DFT results

MnIrGa2 (P4/mmm) by PET-OMat-S (machine-learned potential) => cell volume per atom 14.1 Å3/atom
lepidocrocite (HFeO₂) (#63), under 2.5 GPa pressure by DFT (PBEsol) (remark: not the ground state; doubtful: the cell's symmetry or starting geometry may have kept it from a lower structure) => cell volume per atom 7.5 Å3/atom; vs measured: HFeO2 (Cmcm) at ambient pressure: volume = 9.26 Å³/atom (diffraction)
TaO₂ (#194) by PBE+D3(BJ) => cell volume per atom 12.5 Å3/atom; vs measured: TaO2 (I41/a): volume = 11.31 Å³/atom (diffraction)
rock-salt CdO by DFT (PBE) => cell volume per atom 13.7 Å3/atom; vs measured: volume = 12.95 Å³/atom (diffraction)
PbGe (#186) by r2SCAN meta-GGA => cell volume per atom 31.8 Å3/atom
InGaAlAs3 (P3m1) by DFT (PBEsol) => cell volume per atom 24.6 Å3/atom
1T-HfSe₂, +3% (0001) biaxial strain by DFT-LDA => cell volume per atom 24.5 Å3/atom
FeCo₂IrAl₈ (#123), under 4 GPa pressure by SCAN => cell volume per atom 14.6 Å3/atom
PtCoSi (#216) by DFT (PBEsol) => cell volume per atom 14.2 Å3/atom
AgCu₂Al (#216), under 6 GPa pressure by PET-OMAD-S (machine-learned potential) => cell volume per atom 12.9 Å3/atom
rock-salt KI by r2SCAN meta-GGA => cell volume per atom 44.6 Å3/atom; vs measured: volume = 43.78 Å³/atom (diffraction)
NiCd₃ (#221) by DFT (PBEsol) => cell volume per atom 17.1 Å3/atom
PbSnF₄ (#20) by r2SCAN meta-GGA => cell volume per atom 17.5 Å3/atom
HfSSe (#156) by rVV10 => cell volume per atom 24.2 Å3/atom
B₂NP (#160) by DFT-LDA => cell volume per atom 8.5 Å3/atom
SnGe (#156) by PET-OMAD-S (machine-learned potential) => cell volume per atom 28.6 Å3/atom